Simulation summary

barium trisulfide (#113) by DD-RSH-CAM => theoretical band gap by DD-RSH-CAM 2.98 eV [experimental value: BaS3 (P-421m): band gap 2.51 eV (nanostructure, diffuse reflectance)]
scheelite strontium tungstate (#88) by DD-RSH-CAM => theoretical band gap by DD-RSH-CAM 7.87 eV
Ba3In2O6 (I4/mmm), against: water by DD-RSH-CAM => theoretical band gap by DD-RSH-CAM 3.15 eV [experimental value: band gap 2.8 eV (tetragonal, powder)]
forsterite (magnesium orthosilicate) by DD-RSH-CAM => theoretical band gap by DD-RSH-CAM 9.11 eV [experimental value: optical gap 7.5 eV (forsterite, single crystal, onset of absorption, possibly excitonic, band gap may be higher, optical transmission)]
BiHg4Se2Cl5 (#14) by DD-RSH-CAM => theoretical band gap by DD-RSH-CAM 3.60 eV [experimental value: band gap 2.53 eV (powder, diffuse reflectance)]
Ag2CdSiTe4 (I-42m) by DD-RSH-CAM => theoretical band gap by DD-RSH-CAM 1.32 eV
Ba2MoO5 (Pnma) by DD-RSH-CAM => theoretical band gap by DD-RSH-CAM 4.55 eV
GaAlSb2 (R3m) by DD-RSH-CAM => theoretical band gap by DD-RSH-CAM 1.16 eV
NaSmSe2 (#166) by DD-RSH-CAM (remark: 4f levels left out) => theoretical band gap by DD-RSH-CAM 3.01 eV
Ga2AlN3 (#36) by DD-RSH-CAM => theoretical band gap by DD-RSH-CAM 4.59 eV [experimental value: Ga2AlN3 (alloy, P63mc): band gap 4.09 eV (film, photoluminescence peak)]
CsK2Ho(PO4)2 (P-3m1) by DD-RSH-CAM (remark: 4f levels left out) => theoretical band gap by DD-RSH-CAM 9.38 eV
Sr2YSbO6 (P21/c) by DD-RSH-CAM => theoretical band gap by DD-RSH-CAM 7.40 eV
Cs2Ag2ZrTe4 (#21) by DD-RSH-CAM => theoretical band gap by DD-RSH-CAM 2.23 eV
orthorhombic BeSiN2 (Pna21), atoms: as cut by DD-RSH-CAM => theoretical band gap by DD-RSH-CAM 7.50 eV
MgNbO4 (P-1) by DD-RSH-CAM => theoretical band gap by DD-RSH-CAM 6.24 eV
Ca4Ta2O9 (P-3c1) by DD-RSH-CAM => theoretical band gap by DD-RSH-CAM 7.98 eV
SrLa2WO7 (#14) by DD-RSH-CAM => theoretical band gap by DD-RSH-CAM 5.56 eV
CaB2C2 (#140) by DD-RSH-CAM => theoretical band gap by DD-RSH-CAM 0.96 eV
CaSnBr4 (#12) by DD-RSH-CAM => theoretical band gap by DD-RSH-CAM 4.18 eV
AgCd2AlS4 (#31), against: CdS by DD-RSH-CAM => theoretical band gap by DD-RSH-CAM 3.31 eV
BeB2C2 (#59) by DD-RSH-CAM => theoretical band gap by DD-RSH-CAM 1.27 eV
Hg3OCl4 (#198) by DD-RSH-CAM => theoretical band gap by DD-RSH-CAM 3.93 eV
Ca(SeCN)2 (#15) by DD-RSH-CAM => theoretical band gap by DD-RSH-CAM 5.29 eV
Cs3Bi2Br9 (P-3m1), against: water by DD-RSH-CAM => theoretical band gap by DD-RSH-CAM 4.05 eV [experimental value: band gap 2.5 eV]
CuCdAlS3 (#20) by DD-RSH-CAM => theoretical band gap by DD-RSH-CAM 3.26 eV
Sn6SiO8 (#186) by DD-RSH-CAM => theoretical band gap by DD-RSH-CAM 3.03 eV
zincblende magnesium telluride by DD-RSH-CAM => theoretical band gap by DD-RSH-CAM 4.09 eV [experimental value: band gap 3.5 eV (quoted in the Experimental column of Table 1)]
strontium thiocyanate (#15) by DD-RSH-CAM => theoretical band gap by DD-RSH-CAM 6.59 eV
TlF (Pbcm) by DD-RSH-CAM => theoretical band gap by DD-RSH-CAM 4.26 eV
Ca5CdO6 (#12) by DD-RSH-CAM => theoretical band gap by DD-RSH-CAM 6.09 eV
BaGa4O7 (C2/c) by DD-RSH-CAM => theoretical band gap by DD-RSH-CAM 6.33 eV
CaAlO(BO3) (Ccc2) by DD-RSH-CAM => theoretical band gap by DD-RSH-CAM 9.27 eV